First-principles data

crystal	space group	system	lab value	theory	remark	computed band gap E$_{g}$ [eV]
BaCdBiF	P4/nmm	-	-	DFT-HSE06	-	0.8
Sb$_{3}$Te$_{2}$Se$_{2}$	C2/m	-	-	DFT-r2SCAN	-	0.0
TiVN(11$\bar{2}$0) surface	P3m1	8.7 Å slab	-	DFT-r2SCAN	-	0.0
YbNiGa(001) surface	Pnma	7.3 Å slab	-	DFT-HSE06	-	0.0
Pd6Ge2As	P-62m	(10-10) surface, 5.9 Å film	-	HSE03	-	0.0
AlSnS$_{2}$(100) surface	I4/mcm	3.9 Å slab	-	DFT-HSE06	-	0.0
NbNiAl$_{2}$	I$\bar{4}$m2	-	-	HSE12s	-	0.0
PbO2	Pnnm	(010) surface, 12.5 Å film	bulk PbO2 (β, P42/mnm): optical gap = 1.7 eV	DFT-HSE06	-	0.9
CaPtAs(11$\bar{2}$0) surface	P$\bar{6}$m2	10.5 Å slab	bulk CaPtAs (I41md): band gap = 0 eV (a metal, no gap)	DFT-HSE06	-	0.0
ZrInSn	Cmcm	(001) surface, 6.2 Å film	-	DFT-PBEsol	-	0.0
NaO (disodium peroxide)	Immm	-	-	HISS	-	5.0
epsilon1-tricopper germanide(001) surface	Pmmn	13.5 Å slab	-	DFT-HSE06	-	0.0
MnGaB(110) surface	Cmmm	8.3 Å slab	-	HSEsol	-	0.0
Li$_{2}$SrSe$_{2}$(11$\bar{2}$0) surface	P$\bar{3}$m1	8.6 Å slab	-	HSE12s	-	3.5
Rb$_{2}$PdF$_{3}$Cl(110) surface	Amm2	3.5 Å slab	-	DFT-HSE06	-	4.3
Ga$_{5}$P$_{2}$As$_{2}$Sb(100) surface	C2	8.9 Å slab	-	HISS	-	1.4
Ti$_{3}$Ru$_{2}$	P4/mmm	-	-	HSEsol	-	0.0
Zr₄InSiC₂(112̄0) surface	P6̄m2, hexagonal	6.6 Å slab	-	DFT-PBEsol	-	0.0
LaMnRuP2	I-4m2	(100) surface, 8.0 Å film	-	PBEsol+DMFT	-	0.0
Li$_{3}$AgGa$_{2}$Al$_{3}$	P$\bar{6}$2m	-	-	DFT-HSE06	-	0.0
Mg$_{3}$Ru$_{2}$PtSn$_{3}$(10$\bar{1}$0) surface	P$\bar{6}$2m	6.5 Å slab	-	r²SCAN+SOC	-	0.0
Y2RhGa3	P63/mmc	-	-	DFT-HSE06	-	0.0
CrPd$_{4}$Au$_{4}$	I4/mmm	-	-	HSEsol	not the ground state	0.0
SrZn$_{2}$Sn$_{2}$(100) surface	P2$_{1}$/m	18.7 Å slab	-	DFT-HSE06	-	0.0